the W-Pd compound WPd8 (I4/mmm) was studied in r2SCAN meta-GGA, where its volume equals 14.9 Å³ per atom.
Experiment gives BrCsO4 (I41/amd) a volume of 20.42 Å³/atom (diffraction). BrCsO4 (I41/amd) was studied in r2SCAN+D3(BJ), where its volume equals 19.8 Å³ per atom.